DFT results

Within PBE, Ge<sub>3</sub>ZrSn<sub>2</sub>O<sub>9</sub> (P-3m1) is found to have a mass density of 5.369 g/cm3, an average nearest-neighbor distance of 2.093 Å, a lattice parameter a of 5.855 Å, a unit-cell parameter c of 7.194 Å and an average Ge-site bond length (12 nearest neighbors) of 2.863 Å.

Within PBE, LaNdO<sub>3</sub> (P3m1) (-0.5% (0001) biaxial strain) is found to have a magnetic moment of 0.6 Bohr magnetons per atom.

NbSiC<sub>2</sub> (P6<sub>3</sub>mc) (at a pressure of 5 GPa) was studied in PET-OMAD-S (machine-learned potential), where its wavenumber of the lowest-lying optical phonon at the Brillouin zone centre (negative if imaginary) equals 77.21 1/cm.

LaAgSb<sub>2</sub> (P4/nmm) was studied in r2SCAN, where its mean atomic volume equals 27 Å³/atom.

rock-salt titanium(III) nitride was studied in revPBE, where its density of states within about 0.2 eV of the Fermi energy equals 0.425 states/eV per atom and its average band velocity magnitude at E<sub>F</sub> equals 7.028 10⁵ m/s.

Within HSE06@PBE, an ultrathin sheet of BiSbSeTe<sub>2</sub> (strained +1.5% along both in-plane axes) (remark: doubtful) is found to have an E<sub>vac</sub> − E<sub>VBM</sub> of 5.3 eV.

Within SevenNet-l3i5+D3(BJ) (machine-learned potential), LaPb<sub>2</sub>TaO<sub>6</sub> (R-3) is found to have a bulk modulus B of 101 GPa.

Mo<sub>2</sub>CoS<sub>4</sub> (C2/m) (+1.5% (001) biaxial strain) was studied in GFN1-xTB (tight binding), where its mean atomic volume equals 16 Å³/atom. Experiment gives unstrained Mo2CoS4 (C2/m) a volume of 15.82 Å³/atom (diffraction).

Within PBE, Nb2TiMoO8 (Pmmm) is found to have a magnetic moment of 0.1 Bohr magnetons per atom.

Within r2SCAN, lead zirconate titanate 50/50 (Pb<sub>2</sub>ZrTiO<sub>6</sub>) (I4mm) (-1.6% (001) biaxial strain) is found to have a mean atomic volume of 14 Å³/atom.

WMoS<sub>4</sub> (P-6m2) (+2.25% (0001) biaxial strain) was studied in PBE+D3(BJ), where its wavenumber of the lowest-lying optical phonon at the Brillouin zone centre (negative if imaginary) equals 30.87 1/cm and its direction-averaged optical dielectric constant equals 12.54.

Within WC, CuGaOSe (R3m) is found to have a wavenumber of the lowest-lying optical phonon at the Brillouin zone centre (negative if imaginary) of -54.98 1/cm.